Simulation summary

Calculations on CCdSSi in P3m1, trigonal with DFT (PBEsol) (remark: without LO-TO splitting) yield a top zone-centre optical mode of 648 cm^-1.

Calculations on Pt4Ru in I4/mmm, tetragonal (+1.5% biaxial strain in the (001) plane) with SevenNet-0 (machine-learned potential) yield a volume of 16 Å³ per atom.

With DFT (PBE), we obtain for Co2Cu in P-3m1, trigonal (+3% biaxial strain in the (0001) plane) a magnetic moment per atom of 1.1 μB/atom.

With CHGNet 0.3.0 (machine-learned potential), we obtain for ZB gallium arsenide a bulk modulus B of 11 GPa. In the lab, it shows a bulk modulus of 75.5 GPa (zincblende, 300 K).

Calculations on IrRu3 in R-3m, rhombohedral with DFT (PBE) yield a ΔE_f of 0.0 eV atom⁻¹.

With PET-OMAD-S (machine-learned potential), we obtain for a two-dimensional structure of OSe3W2 (remark: without LO-TO splitting) a top zone-centre optical mode of 539 cm^-1.

Calculations on barium iron niobate in P4/mmm, tetragonal (-1.5% biaxial strain in the (001) plane) with LDA+U (remark: not the ground state; doubtful) yield a strain energy per atom of 7.300 meV atom⁻¹ and a direction-averaged in-plane stress σ_ip (positive for tension) of -5.839 GPa.

Calculations on ZrVN2 in P4/mmm with MS2 yield a N(E) within ~0.2 eV of E_F of 0.279 states/eV per atom, a ⟨v_F⟩ of 5.869 10⁵ m/s, a spin polarisation of the electronic states near the Fermi level of 20.39 % and a largest atomic spin magnetic moment of 1.806 μB.

With GW (G0W0@PBE), we obtain for AsBrNaY in R3m, rhombohedral (at 2 GPa) a calculated energy band gap of 2.7 eV.

With DFT (PBE), we obtain for rock-salt rubidium iodide a density of 3.354 g/cc, an average nearest-neighbor distance ⟨d_NN⟩ of 3.746 Å, a cell parameter a of 7.492 Å and a ⟨d_NN⟩ (I site, 6-fold coordination) of 3.746 Å. In the lab, RbI (Fm-3m) shows a density of 3.55 g/cm³ (cubic, 298 K) and a = 7.34 Å.

With rigid-ion Morse (force field), we obtain for BST50 in P4mm, tetragonal (+1.2% uniaxial strain along [100]) a volume of 12 Å³ per atom.

Calculations on HfSe8TiZr2 in P-42m, tetragonal with DFT (PBEsol) (remark: doubtful: the gap is so narrow that the bands may be inverted) yield a m_e* of 1.32 m_e.

With DFT (PBEsol), we obtain for wurtzite zinc oxide in P63mc, hexagonal a volume of 12 Å³ per atom. Experiment gives it a volume of 11.80 Å³/atom (diffraction).

With r²SCAN+rVV10, we obtain for WMo2VTe8 in Pm (+2.4% biaxial strain in the (001) plane) a volume of 26 Å³ per atom.

With rigid-ion Morse (force field), we obtain for ordered Sn0.5Si0.5O2 in F-43m, cubic a volume of 23 Å³ per atom.

Calculations on a two-dimensional structure of HfSSe with MACE-MPA-0 (machine-learned potential) (remark: without LO-TO splitting) yield a top zone-centre optical mode of 291 cm^-1.

Calculations on CoNd2O4 in Fmmm, orthorhombic with DFT (PBEsol) (remark: not the ground state) yield a cell parameter a of 5.213 Å, a b-axis lattice constant of 5.272 Å, a lattice constant c of 12.29 Å, a density of 8.091 g/cc and an average nearest-neighbor distance ⟨d_NN⟩ of 2.066 Å.

Calculations on bct silicon in I4/mmm, tetragonal with DFT-LDA yield an elastic constant C44 of 50.41 GPa, a Voigt-Reuss-Hill Poisson ratio ν_VRH of 0.280, a Vickers hardness (empirical model) of 6.885 GPa, a polycrystalline longitudinal sound velocity of 8.170 km/s, an isotropic aggregate V_S of 4.516 km/s and a Debye temperature from elastic wave velocities of 544.2 K. Experimentally, Si (Fd-3m) has a Poisson's ratio of 0.23 (polycrystal), a longitudinal speed of sound of 9 km/s (293 K) and a transverse speed of sound of 5.34 km/s. Experimentally, Si (diamond, Fd-3m) has a Knoop hardness of 1150 kgf/mm², or 11.28 GPa (300 K). Experimentally, Si (phase not stated) has a Debye temperature of 645 K (listed as high-temperature value).

With DFT (PBEsol), we obtain for Ge2HfN8Si3 in C2, monoclinic (-3% biaxial strain in the (001) plane, other dimensions held) a m_e* of 0.51 m_e.

With DFT (PBE), we obtain for scandium oxide in C2/m, monoclinic a volume of 13 Å³ per atom. In experiments on Sc2O3 (Ia-3), the volume is 11.96 Å³/atom (diffraction).

With SCAN, we obtain for Ga2In3N6Sc in Cm, monoclinic (on the lattice of ScIn3Al2N6) a m_e* of 0.15 m_e.

Calculations on trigonal selenium in P3221, trigonal (+1% biaxial strain in the (0001) plane) with PBE+D3(BJ) yield a strain energy per atom of 0.361 meV atom⁻¹ and a direction-averaged in-plane stress σ_ip (positive for tension) of 0.287 GPa.

Calculations on BiVC2 in P63mc (+2.4% biaxial strain in the (0001) plane) with PBE+D3(BJ) yield an out-of-plane strain ε_⊥ for the (0001) orientation of -2.996 %.

With WC, we obtain for NaNbO3 in R3c (+0.8% biaxial strain in the (0001) plane) a strain energy per atom of 1.140 meV atom⁻¹ and a direction-averaged in-plane stress σ_ip (positive for tension) of 1.873 GPa.